At the MACE-MPA-0 (machine-learned potential) level, As2Mg6Mn (P-62c, No. 190) (remark: not the ground state) shows a cell volume per atom of 20.1 Å³/atom.
According to BLYP, Ag4AlMg3 (I4/mmm, No. 139) has a near-Fermi-level density of states (DOS, window half-width ≈ 0.2 eV) of 0.224 states/eV per atom.
At the DFT-HSE06 level, ZrTi2Pt3Si3 (P3m1) (+2% biaxial strain in the (0001) plane) shows a cell volume per atom of 17.8 Å³/atom.
At the DFT (LDA) level, CO2 (P42/mnm) shows a cell volume per atom of 12.0 Å³/atom. Experiment gives CO2 (Pa-3) a volume of 14.82 Å³/atom (150 K, diffraction).
According to DFT-r2SCAN, Nb6W (R-3, No. 148) has a near-Fermi-level density of states (DOS, window half-width ≈ 0.2 eV) of 1.165 states/eV per atom.
According to DFT-r2SCAN, Cu4Rh3Ta3 (P3m1, No. 156) has a ΔEf of 0.15 eV/atom.
According to DFT-PBEsol, Co5Ga6 (Immm, No. 71) (uniaxially strained by +2% along [100], zero transverse strain) has a calculated bandgap energy of 0.00 eV.
At the DFT-PBEsol level, Pd6ScSn2 (P-62m, No. 189) shows a minimum optical phonon frequency ω_min at the Γ point (imaginary modes negative) of 51.28 cm^-1.
At the DFT-r2SCAN level, MnPtTe (R3m, No. 160) (-1.5% uniaxial deformation along [1-100]) shows a cell volume per atom of 20.9 Å³/atom.
According to DFT-PBEsol, Co5Ni3Pd2 (Amm2, No. 38) has a net spin moment of 1.13 Bohr magnetons per atom.
At the PET-OMAD-S (machine-learned potential) level, Pb4SSnTe4 (I4/mmm, No. 139) (-1.6% uniaxial deformation along [001]) shows a strain energy per atom of 3.210 meV/atom and an applied uniaxial stress (σ > 0 for tension) of -2.109 GPa.
At the HSEsol level, Rh3W (I4/mmm, No. 139) shows a calculated bandgap energy of 0.00 eV.
According to DFT-PBEsol, Mn2SiSe4 (I-42m) has a cell volume per atom of 23.8 Å³/atom.
At the DFT-HSE06 level, AgCu3Pb2Te6 (P1, No. 1) (-1.5% uniaxial deformation along [001]) shows a near-Fermi-level density of states (DOS, window half-width ≈ 0.4 eV) of 0.185 states/eV per atom, a strain energy per atom of 1.056 meV/atom and an applied uniaxial stress (σ > 0 for tension) of -0.720 GPa.
At the SCAN level, Ba2GaO6Sb (Fm-3m, No. 225) shows a ΔEf of -2.48 eV/atom.
According to DFT (LDA), β-InSe has a calculated direct gap Eg,dir of 0.274 eV. In experiments on it, the band gap is 1.34 eV (single crystal, 17 K, optical absorption edge).
According to DFT-PBEsol, BaCrS2 (P4/nmm, No. 129) (biaxial ε∥ = -3%, (001) plane) has a cell volume per atom of 21.8 Å³/atom.
At the DFT (LDA) level, AuCdS2Tl (P2/c, No. 13) shows a cell volume per atom of 23.5 Å³/atom.
At the DFT-PBEsol level, YScNb3C4 (Cm) shows a cell volume per atom of 13.2 Å³/atom.
According to TASK, WGeO4 (Pnna) (remark: doubtful) has a harmonic average of the effective mass of holes over crystal directions of 3.659 m0.
According to DFT-HSE06, Al2Ni (Fm-3m, No. 225) (using the PdAl2 cell parameters) has a calculated bandgap energy of 0.00 eV.
At the SG4 level, BaIrK2O5 (Immm, No. 71) (biaxial ε∥ = -0.5%, (001) plane) shows a near-Fermi-level density of states (DOS, window half-width ≈ 0.2 eV) of 0.693 states/eV per atom, a strain energy per atom of 0.662 meV/atom and a mean biaxial stress (tension positive) of -1.141 GPa.
According to SCAN+rVV10, C3H12BN (R3m, No. 160) (remark: doubtful) has a harmonic average of the effective mass of holes over crystal directions of 3.151 m0.
At the DFT-PBEsol level, CoFe5Ni (R3m, No. 160) (remark: doubtful) shows a ΔEf of 0.05 eV/atom.